Experimentally, S (Fddd) has a band gap of 2.65 eV (298 K). SCAN predicts that sulfur (S) in P3121 has a computed energy band gap of 2.11 eV.
AM05 predicts that Sn2Ge2SeTe3 in Cm has a computed energy band gap of 0.47 eV.
PW91 gives ScCoBC in P4mm a computed energy band gap of 0.00 eV.
DFT (PBEsol) predicts that Mo2CuNiAl8 in P4/mmm ((100)-plane biaxial strain: -1.2%) has a density of states N(E) averaged over approximately E_F ± 0.4 eV of 0.202 states/eV per atom, an E_strain of 3.387 meV/atom and an avg. in-plane stress (+ = tension) of -2.599 GPa.
HSE06 hybrid DFT predicts that ordered W0.25Mo0.75Te2 in P-6m2 has a computed energy band gap of 1.14 eV.
MACE-MPA-0 (machine-learned potential) predicts that CdHgS2 in P-4m2 has an average volume per atom of 26.7 Å³/atom.
PBE+U predicts that Sr6Pr2Fe4O15 in C2 has a ΔE_f of -2.72 eV atom⁻¹.
Experimentally, Si (Ia-3) has a volume of 18.26 Å³/atom (diffraction). PET-OMat-S (machine-learned potential) predicts that BC8 silicon has an average volume per atom of 18.4 Å³/atom.
HSE06 hybrid DFT gives KLiBi2O6 in R3m (constrained to the KLiNb2O6 lattice) a computed energy band gap of 0.00 eV.
DFT (PBEsol) gives AgScBi2O7 in I-4m2 (at a pressure of 2.5 GPa) a lattice parameter a of 3.990 Å, a c-axis lattice parameter of 20.32 Å, a crystal density of 7.011 g/cc, an average distance from each atom to its closest neighbor of 2.128 Å and an average distance from the Bi site to its 6 nearest neighbors of 2.116 Å.
PBE+D3 predicts that rock salt lanthanum arsenide (remark: doubtful) has a density of states N(E) averaged over approximately E_F ± 0.2 eV of 0.115 states/eV per atom.
In experiments on CrSb (P63/mmc) at ambient pressure, the ordered moment is 2.5 μB (for Cr, 5 K, neutron powder diffraction). DFT (PBE) predicts that NiAs-type CrSb in P63/mmc (at 2.5 GPa) has a density of states N(E) averaged over approximately E_F ± 0.2 eV of 0.575 states/eV per atom, a spin polarization near the Fermi level of 20.87 % and a largest on-site spin moment of 2.397 Bohr magnetons.
r2SCAN meta-GGA predicts that TaSi3C2Ge2 in P3m1 (at a pressure of 12 GPa) has a density of states N(E) averaged over approximately E_F ± 0.2 eV of 0.342 states/eV per atom.
DFT (PBE) gives CoFe7N2 in P4/mmm a crystal density of 7.365 g/cc, an average distance from each atom to its closest neighbor of 2.042 Å, a lattice parameter a of 3.775 Å, a c-axis lattice parameter of 7.559 Å and an average distance from the Co site to its 12 nearest neighbors of 2.653 Å.
r2SCAN meta-GGA gives In2Ga3NAs4 in R3m a ΔE_f of -0.30 eV atom⁻¹.
DFT (PBEsol) gives Zn4Te3O in Cm an average distance from the Te site to its 4 nearest neighbors of 2.704 Å.
Experimentally, SiO2 (P6222) has a volume of 13.23 Å³/atom (diffraction). DFT-LDA gives SiO2 in P6222 an average volume per atom of 13.5 Å³/atom.
DFT (PBEsol) gives silicon carbide (SiC) in Amm2 (+3% biaxial strain in (001), no Poisson relaxation) an E_strain of 26.12 meV/atom and an avg. in-plane stress (+ = tension) of 12.12 GPa.
Measurements on CdTe (F-43m) find a longitudinal speed of sound of 3.08 km/s. Measurements on CdTe (sphalerite, F-43m) find a Debye temperature of 163 K (0 K). Measurements on CdTe (zincblende, F-43m) find a Poisson's ratio of 0.41 and a transverse speed of sound of 1.7 km/s (300 K). DFT (PBE) predicts that wurtzite cadmium telluride (input structure: wurtzite (B4)) has a C33 of 63.48 GPa, a C44 of 11.33 GPa, a Poisson's ratio (Voigt–Reuss–Hill average) of 0.333, an aggregate compressional wave velocity V_P of 3.105 km s⁻¹, a S-wave velocity of the polycrystalline material of 1.554 km s⁻¹ and a Debye characteristic temperature from elastic data of 157.3 K.
DFT-LDA gives HfMo2N3 in C2/m (C2/m ordering, 33% unlike pairs) a density of states N(E) averaged over approximately E_F ± 0.4 eV of 0.368 states/eV per atom.
MACE-MPA-0 (machine-learned potential) predicts that rock salt scandium monosulfide has an aggregate compressional wave velocity V_P of 7.199 km s⁻¹, a S-wave velocity of the polycrystalline material of 4.139 km s⁻¹ and a Debye characteristic temperature from elastic data of 525.9 K.
PET-OMAD-S (machine-learned potential) predicts that a sheet of tin monoxide (SnO) (uniaxial strain of +4% parallel to the shortest primitive vector) has an E_strain of 0.198 meV/atom and a 2D uniaxial stress σ (positive in tension) of 0.095 N/m.
DFT (PBEsol) predicts that AuCu3Sn4 in C2/m has a shortest Cu–neighbor distance in the first coordination shell of 2.493 Å and a maximum first-shell bond length around copper of 2.770 Å.
PET-OMAD-S+D3(BJ) (machine-learned potential) predicts that ordered Hf0.25Ti0.75O2 in Pmmm has an average volume per atom of 10.7 Å³/atom.
In the lab, HfN (Fm-3m) shows a shear modulus of 141 GPa (isotropic average), a Young's modulus of 411 GPa (rock salt), a C12 of 119 GPa (rock salt) and a C44 of 150 GPa (295 K, neutron scattering). DFT (PBE) predicts that B1 hafnium nitride has a density of states N(E) averaged over approximately E_F ± 0.2 eV of 0.314 states/eV per atom, an average v_F of 10.58 10⁵ m/s, a Voigt–Reuss–Hill shear modulus of 153.1 GPa, an aggregate Young's modulus Y (VRH) of 385.7 GPa, a C12 of 112.2 GPa and a C44 of 114.7 GPa.
MS2 predicts that Ge3Si in P-4m2 has a ΔE_f of 0.02 eV atom⁻¹.
WC predicts that TiNbAl6 in C2/m ((100)-plane biaxial strain: +1%) has a computed energy band gap of 0.00 eV.
vdW-DF-C09 gives scandium(III) selenide (Sc2Se3) in R-3m an orientationally averaged effective hole mass (harmonic average) of 0.734 m_e.
DFT-LDA gives trigonal lithium niobate an orientationally averaged effective hole mass (harmonic average) of 1.840 m_e.
rev-vdW-DF2 predicts that TaWTe4 in P-6m2 has a crystal density of 9.247 g/cc, an average distance from each atom to its closest neighbor of 2.770 Å, a lattice parameter a of 3.605 Å, a c-axis lattice parameter of 13.97 Å and an average distance from the Te site to its 3 nearest neighbors of 2.770 Å.
DFT-LDA gives Hf2Ag in I4/mmm a lowest optical phonon frequency at Γ (imaginary shown as negative) of 111.7 cm-1.
Measurements on AlCu (C2/m) find a formation enthalpy of -39.9 kJ/mol, or -0.207 eV/atom (η2). r2SCAN meta-GGA predicts that eta2-AlCu in C2/m (P-1 before relaxation) (remark: doubtful: it includes the strain energy of another functional's geometry) has a ΔE_f of -0.24 eV atom⁻¹.